## KTaO3 (space group Pm-3m), at 15 GPa
LAK results
volume: 12 Å³ per atom
lab value: KTaO3 (Pm-3m) at ambient pressure: volume = 12.69 Å³/atom (298 K, diffraction)

## hexagonal close-packed rhenium, -1.2% biaxial strain in the (0001) plane
DFT (r2SCAN) results
volume: 14 Å³ per atom
lab value: unstrained Re (P63/mmc): volume = 14.71 Å³/atom (diffraction)

## tetragonal WAs (space group I41md, no. 109)
DFT-PBEsol results
volume: 16 Å³ per atom

## α-quartz SiO2 (space group P3121), +1% biaxial strain in the (0001) plane
Tersoff (force field) results
volume: 14 Å³ per atom
lab value: unstrained SiO2 (P3121): volume = 12.56 Å³/atom (diffraction)

## delafossite copper aluminum dioxide (space group R-3m, no. 166), at 8 GPa
PET-OMat-S+D3(BJ) (machine-learned potential) results
volume: 10 Å³ per atom
lab value: CuAlO2 (R-3m) at ambient pressure: volume = 10.04 Å³/atom (diffraction)

## hexagonal close-packed elemental lithium, +3% uniaxial strain along [0001]
DFT-PBE results
volume: 21 Å³ per atom
lab value: unstrained Li (P63/mmc): volume = 21.34 Å³/atom (78 K, diffraction)

## trigonal HfTi2CN2 (space group P3m1, no. 156)
DFT-PBE results
volume: 11 Å³ per atom

## tetragonal W7Ta (space group P-4m2, no. 115)
PET-MAD-S 1.6 (machine-learned potential) results
volume: 16 Å³ per atom